First-principles data

C16H20S2 [P-1]
functional: rVV10
remark: doubtful: the cell isn't fully relaxed; without LO-TO splitting
top optical phonon: 3126 cm-1

Cu2SrSe2 [C2/c]
functional: PET-OMat-S (machine-learned potential)
remark: without LO-TO splitting
top optical phonon: 249 cm-1

HfZr [P-6m2]
functional: SevenNet-l3i5 (machine-learned potential)
remark: without LO-TO splitting
top optical phonon: 102 cm-1

Fe5Pd6Ge [Immm]
functional: PET-OMat-S (machine-learned potential)
remark: without LO-TO splitting
top optical phonon: 229 cm-1

GaHf4Se8 [F-43m]
functional: PBEsol
remark: without LO-TO splitting
top optical phonon: 240 cm-1

Ti4CoAg3 [P4/mmm]
functional: PET-OMat-S (machine-learned potential)
remark: without LO-TO splitting
top optical phonon: 247 cm-1

IrCo2NiSi4 [Pmmm]
functional: PET-OMat-S (machine-learned potential)
remark: without LO-TO splitting
top optical phonon: 350 cm-1

SrGe3Te4 [Pm]
functional: PBEsol
remark: without LO-TO splitting
top optical phonon: 181 cm-1

CdTl2MgF6 [P4/mmm]
functional: PBEsol
remark: without LO-TO splitting
top optical phonon: 512 cm-1

Mo2S2SeTe [P3m1], (0001) in-plane biaxial strain of -2%
functional: rev-vdW-DF2
remark: without LO-TO splitting
top optical phonon: 429 cm-1

SiO2 [P2_1/c], (100) in-plane biaxial strain of -0.75%
functional: PBEsol
remark: without LO-TO splitting
top optical phonon: 1238 cm-1
experiment: unstrained SiO2 (P42/mnm): highest zone-centre phonon 966.2 cm⁻¹ (Raman)

Ru3V2 [I4/mmm]
functional: MACE-MPA-0 (machine-learned potential)
remark: without LO-TO splitting
top optical phonon: 272 cm-1

BiCd3Cl3 [Pm]
functional: PBEsol
remark: without LO-TO splitting
top optical phonon: 254 cm-1

ZnPdHf2 [Fm-3m]
functional: PET-MAD-S 1.6 (machine-learned potential)
remark: without LO-TO splitting
top optical phonon: 158 cm-1

Ta2Hf3C3N2 [I4/mmm]
functional: PBEsol
remark: without LO-TO splitting
top optical phonon: 658 cm-1

SrHgS2O8 [R-3]
functional: PBEsol
remark: without LO-TO splitting
top optical phonon: 1113 cm-1